PET-OMat-S (machine-learned potential) gives Hg$_{2}$Cu$_{2}$N [P4/mmm] an energy of formation of 0.4 eV per atom. HSE06@PBE predicts that ordered AlP$_{0.8}$As$_{0.2}$ [I$\bar{4}$] (+2.4% uniaxial strain parallel to [001]) has a theoretical band gap of 2.2 eV. PBE0 predicts that AlIn$_{2}$PAs$_{2}$ [I$\bar{4}$m2] has a theoretical smallest direct gap of 1.743 eV. HSE06@PBE gives GeSi3O8 [C2/m] (-1.6% biaxial strain in the (001) plane) a theoretical band gap of 6.3 eV. rSCAN predicts that Al$_{3}$B$_{5}$C [Amm2] (constrained to the Mg$_{3}$B$_{5}$C lattice) has a density of states within about 0.2 eV of the Fermi level of 0.172 states/eV per atom. rev-vdW-DF2 gives RhRu [P2/m] (+0.75% biaxial strain parallel to (010)) a density of states at the Fermi level of 1.120 states/eV per atom. In experiments on HfTiO4 (orthorhombic, Pbcn), the optical gap is 3.42 eV (nanostructure, nanocrystalline sputtered film, allowed indirect transition, optical transmission). DFT (PBEsol) gives HfTiO4 [Pc] a theoretical band gap of 2.9 eV. In experiments on unstrained Lu2SiO5 (C2/c), the optical gap is 6.6 eV (8 K). DFT (PBE) gives Lu$_{2}$SiO$_{5}$ (lutetium oxyorthosilicate) [P2$_{1}$/c] (-0.75% biaxial strain parallel to (001)) a theoretical smallest direct gap of 4.838 eV. DFT (PBE) predicts that Si$_{2}$CGe [P3m1] has a density of states within about 0.4 eV of the Fermi level of 0.189 states/eV per atom. DFT (PBEsol) predicts that PtSeTe [P3m1] (uniaxial ε_[11$\bar{2}$0] = +2.4%, ε$_{⊥}$ = 0) has a density of states within about 0.2 eV of the Fermi level of 0.333 states/eV per atom, an energy relative to the unstrained cell of 6.587 meV/atom and a uniaxial stress, positive in tension of 4.024 GPa. DFT-LDA predicts that CoFeSi$_{4}$ [R$\bar{3}$m] (+1.2% biaxial strain parallel to (0001)) has a theoretical band gap of 0.0 eV. PET-OMat-S (machine-learned potential) gives Co$_{2}$FeMn [I$\bar{4}$m2] (remark: not the ground state) an energy of formation of 0.0 eV per atom. DFT (PBE) predicts that Co$_{5}$Ru [P$\bar{3}$m1] (-3.6% biaxial strain parallel to (0001)) has a net moment of 1.3 μB per atom. MACE-MPA-0 (machine-learned potential) gives CuLaPS [P4/nmm] an elastic constant C11 of 128.4 GPa, an elastic constant C12 of 28.21 GPa, an elastic constant C13 of 79.76 GPa, an elastic constant C33 of 134.2 GPa and an elastic constant C44 of 55.22 GPa. DFT (PBEsol) predicts that thenardite (sodium sulphate) has a mean electron mass of 0.52 electron masses. GFN1-xTB (tight binding) gives Ru (ruthenium) (+3% biaxial (10$\bar{1}$0) strain at constant perpendicular cell length) (remark: without LO-TO splitting) a top optical phonon of 136 cm⁻¹. GFN1-xTB (tight binding) gives Si2GeSn [P3m1] (-1.5% biaxial strain in the (0001) plane) an energy relative to the unstrained cell of 4.898 meV/atom and a mean in-plane stress, positive in tension of -2.066 GPa. DFT (PBE) gives HfSO$_{5}$ [Pnma] a lowest optical phonon at the zone centre (negative if imaginary) of -37.83 cm⁻¹. DFT (PBEsol) gives ZnEuGe [Immm] a volume of 21 Å³ per atom. PBE+D3(BJ) predicts that SnZrS$_{2}$Se$_{2}$ [P2/m] has an energy of formation of -0.9 eV per atom. As measured, CsH2PO4 (P21/m) has a volume of 14.67 Å³/atom (diffraction). PET-MAD-S 1.6 (machine-learned potential) predicts that CsH$_{2}$PO$_{4}$ (cesium dihydrogen phosphate) [P2$_{1}$/m] has a volume of 15 Å³ per atom. mBJ gives Ge$_{5}$Si [P3m1] (-2% biaxial strain parallel to (0001)) a theoretical band gap of 0.9 eV. SevenNet-0 (machine-learned potential) gives LaYO$_{3}$ (lanthanum yttrium oxide) [P3m1] a volume of 15 Å³ per atom. CHGNet 0.3.0 (machine-learned potential) gives NbFeO$_{2}$Se$_{2}$ [Cmmm] (remark: not the ground state; without LO-TO splitting) a top optical phonon of 675 cm⁻¹. DFT (PBE) predicts that In2Ga3P5 [C2] has a hole mass (harmonic mean over directions) of 0.165 m_e, a shear modulus (Hill average) of 41.68 GPa, a Young's modulus (Hill average) of 104.1 GPa, a Poisson's ratio (Hill average) of 0.248 and a Vickers hardness (empirical estimate) of 6.293 GPa. PET-OMat-S (machine-learned potential) gives Cd6SSe2Te3 [P3m1] an energy of formation of -0.5 eV per atom. PET-MAD-S 1.6 (machine-learned potential) gives Al$_{3}$YIn$_{4}$N$_{8}$ [Cm] a bulk modulus of 155 GPa. rev-vdW-DF2 predicts that an isolated sheet of Cl (chlorine) has a work function of 7.0 eV. SevenNet-l3i5 (machine-learned potential) gives MnCd4S5 [P3m1] (remark: without LO-TO splitting) a top optical phonon of 296 cm⁻¹. DFT (PBEsol) gives RuIrTi$_{2}$Si$_{4}$ [Pm] a theoretical band gap of 0.0 eV. r2SCAN meta-GGA predicts that ZnMgGe$_{2}$O$_{6}$ [R3] (constrained to the MgZnSn$_{2}$O$_{6}$ lattice) has an elastic constant C13 of -28.44 GPa, an elastic constant C33 of 16.07 GPa, an elastic constant C44 of 28.65 GPa, a Poisson's ratio (Hill average) of 0.041, a longitudinal speed of sound in a polycrystal of 3.993 km/s and a transverse speed of sound in a polycrystal of 2.763 km/s. PBEsol+D3 gives BiAsPI [P3m1] (at 2 GPa) a density of states within about 0.4 eV of the Fermi level of 0.357 states/eV per atom.